First-principles data

Q: What does r2SCAN+U give for rhombohedral TiVO3 [#148]?
A: The calculated band gap is 1.04 eV.

Task: estimate the HSE06 result for KLiMoO4 [P63].
Answer: calculated band gap 6.01 eV

Q: What does r²SCAN give for monoclinic LaBiCu2S4 [#7]?
A: The net magnetic moment is 0.00 μB/atom.

Q: What does r²SCAN give for KZnAs [P-6m2]?
A: The formation energy is -0.60 eV/atom.

Q: What does PBE give for LuNiSi [Pnma]?
A: The density is 8.93 g/cm³, the energy above competing phases is -34 meV/atom, the cohesive energy is 5.33 eV/atom and the states at Fermi level is 0.51 per eV per atom.

Task: estimate the r²SCAN result for orthorhombic MgH(BH4) [#19].
Answer: electronic permittivity by r2SCAN 2.05

Task: estimate the HSE06 result for rhombohedral CuCrSe2 [#160].
Answer: calculated band gap 0.94 eV

Q: What does PBEsol give for orthorhombic K2PtP2 [#63] (compare: mixture)?
A: The volume in PBEsol is 25.70 Å³ per atom and the formation energy in PBEsol is -0.531 eV per atom.

Q: What does r2SCAN+U fit to orders give for monoclinic KCo2F6 [#8]?
A: The magnon bandwidth by the fit to orders is 70 meV, the Curie-Weiss temperature by the fit to orders is -400 K, the magnon speed by the fit to orders is 17.9 km/s and the mean-field Néel temperature by the fit to orders is 456 K.

Task: estimate the r²SCAN result for CaV(BO3)2 [P-1].
Answer: volume 10.3 Å³/atom

Q: What does r2SCAN+rVV10 give for monoclinic (NH4)2S4 [#5]?
A: The volume is 13.0 Å³/atom.

Q: What does r²SCAN give for orthorhombic CrO3 [#40]?
A: The density is 2.82 g/cm³, the energy above competing phases is 38 meV/atom and the cohesive energy is 4.64 eV/atom.
In experiments on it, the density is 2.8 g/cm³ and the cohesive energy is 1733.6 kJ/mol (298 K).

Q: What does r²SCAN give for tetragonal Na5FeS4 [#121]?
A: The largest atomic moment is 3.73 μB, the magnetisation is 0.00 T and the lead of parallel spins over the best other order is -11 meV per magnetic atom.

Q: What does r²SCAN give for tetragonal NaCa2N6 [#139]?
A: The density is 2.74 g/cm³, the energy above competing phases is 29 meV/atom, the cohesive energy is 4.21 eV/atom and the states at Fermi level is 0.51 per eV per atom.

Q: What does PBEsol give for tetragonal NaRh2Si2 [#139]?
A: The volume is 16.0 Å³/atom.

Q: What does r2SCAN+rVV10 give for tetragonal Ta7S [#129] (no spin)?
A: The formation energy is -0.27 eV/atom.

Task: estimate the r2SCAN+rVV10 result for monoclinic CaNi2GaO6 [#5].
Answer: density 4.69 g/cm³, energy above competing phases 23 meV/atom and cohesive energy 5.00 eV/atom

Task: estimate the HSE06 result for monoclinic HfTaO3N [#4].
Answer: calculated least direct gap 4.17 eV, density 10.83 g/cm³ and energy above competing phases 90 meV/atom
Experiment gives Ta0.5Hf0.5N0.5O1.5 (alloy, P21/c) a smallest direct gap of 2.66 eV (diffuse reflectance).

Task: estimate the r²SCAN result for tetragonal MoTcRuZn [#129].
Answer: density 10.52 g/cm³, energy above competing phases 63 meV/atom, cohesive energy 4.94 eV/atom and states at Fermi level 0.85 per eV per atom

Task: estimate the DD-r2SCANH with spin-orbit coupling result for rhombohedral Pb2ScSbO6 [#146].
Answer: excess of the least direct gap over the band gap by DD-r2SCANH 0.00 eV

Q: What does PBE give for cubic CaMgNiSn [#216]?
A: The net magnetic moment is 0.00 μB/atom.

Q: What does PBE give for tetragonal LaNiGeH [#109]?
A: The net magnetic moment is 0.00 μB/atom.

Task: estimate the PBE result for hexagonal K2SO4 [#186].
Answer: density 2.28 g/cm³, energy above competing phases 28 meV/atom and cohesive energy 4.31 eV/atom
Measurements on K2SO4 (arcanite, Pnma) find a density of 2.66 g/cm³ (298 K).

Q: What does r²SCAN give for LaInF6 [C2]?
A: The density is 5.91 g/cm³, the energy above competing phases is 60 meV/atom and the cohesive energy is 5.05 eV/atom.